Simulation summary

Ta2CoCu [I4/mmm]; HSE12; volume 14.5 Å³ per atom
Hf4CO [Cmmm]; PBEsol; volume 15.5 Å³ per atom
Li2CdSiTe4 [I-42m], -2.25% axial strain along [001] at fixed cross-section; B3LYP; calculated smallest direct gap 2.453 eV
La3Ag2NiSn3 [P-62m]; MACE-MPA-0 (machine-learned potential); volume 25.0 Å³ per atom
SrLaScO4 [I4mm]; TPSS (remark: doubtful); hole mass (harmonic mean over directions) 1.153 m_e
NbRu8 [I4/mmm]; OFR2; density of states within about 0.2 eV of the Fermi level 1.111 states/eV per atom
C6H4Br2O2Se [Pc], P = 2 GPa; r2SCAN+D3(BJ); lattice constant a 3.783 Å; lattice constant b 10.75 Å; lattice constant c 9.480 Å; density 3.126 g/cm³; mean distance to the nearest neighbour 1.349 Å; shortest distance from O to its first shell of neighbours 1.350 Å; vs measured: C6H4Br2O2Se (Pc): a = 4.015, b = 11.236 Å (120 K, X-ray diffraction, on the paper's own axes)
PbSi6CGe6 [Cm]; r2SCAN; volume 20.4 Å³ per atom